LDA predicts that gamma-MoC [P6̄m2, no. 187] has a density of states within about 0.2 eV of the Fermi level of 0.217 states/eV per atom, a mean Fermi velocity of 5.568 10⁵ m/s, a shear modulus (Hill average) of 266.7 GPa, a Young's modulus (Hill average) of 652.5 GPa, an elastic constant C11 of 680.7 GPa and an elastic constant C12 of 240.4 GPa.
HSE03 gives GdPd2Si2 [I4/mmm] (-4.5% uniaxial strain along [001]) a density of states within about 0.2 eV of the Fermi level of 0.339 states/eV per atom, a spin polarisation near the Fermi level of -1.77 % and a largest spin moment on one atom of 7.107 μB.
r²SCAN predicts that Ta₂CaK₂O₇ [I4/mmm, no. 139] (remark: doubtful) has a hole mass (harmonic mean over directions) of 2.007 m_e.
LDA gives BeLiP [P6₃/mmc, no. 194] a mean electron effective mass of 0.25 m_e.
r2SCAN+rVV10 gives Nb₂Cu₃S₈ [P3̄m1, no. 164] a net magnetic moment of 0.23 μB/atom.
HSE06 gives Ag2Al2S3Te [C2] (-0.8% uniaxial strain along [001]) a longest distance from Al to its first shell of neighbours of 2.272 Å and a mean transverse strain of 0.330 %.
AM05 gives AgCo₂Nb [Pm3̄m, no. 221] (remark: doubtful: it includes the strain energy of another functional's geometry) an energy relative to the Fm-3m order of -6.877 meV/atom.
PBEsol predicts that AlCd₂AuTe₄ [I4̄2m, no. 121] has an elastic constant C13 of 41.54 GPa, an elastic constant C33 of 61.82 GPa, an elastic constant C44 of 22.40 GPa, a Poisson's ratio (Hill average) of 0.346, a longitudinal speed of sound in a polycrystal of 3.353 km/s and a transverse speed of sound in a polycrystal of 1.627 km/s.
HSE06 gives Li7TaO6 [R3] (+1% biaxial strain in the (10-10) plane) a volume of 9.3 Å³/atom.
As measured, unstrained V2MnBaK2O8 (P-3m1) has a volume of 15.02 Å³/atom (293 K, diffraction). PBEsol predicts that V₂MnBaK₂O₈ [P3̄m1, no. 164] (under biaxial strain of +2% in the (112̄0) plane) has a volume of 14.8 Å³/atom.
WC gives MoWO6 [P4mm] (remark: doubtful: the gap is so narrow that the bands may be crossed or inverted) a calculated band gap of 0.14 eV.
MACE-MPA-0 (machine-learned potential) predicts that Cu₄AuY [F4̄3m, no. 216] has a longitudinal speed of sound in a polycrystal of 4.135 km/s, a transverse speed of sound in a polycrystal of 2.120 km/s and an elastic Debye temperature of 285.1 K.
HSE06 predicts that NiRu₅W₂ [Amm2, no. 38] has an elastic Debye temperature of 496.6 K.
HSE12 gives HgCo₂RhSc₄ [R3̄m, no. 166] (under biaxial strain of -2.4% in the (0001) plane) a net magnetic moment of 0.35 μB/atom.
MACE-MPA-0 (machine-learned potential) predicts that Zr3Hf2TiGe2P [Ama2] has a volume of 18.5 Å³/atom.
r²SCAN predicts that CO₂-III [Cmce, no. 64] (P = 4 GPa) has a hole mass (harmonic mean over directions) of 2.288 m_e.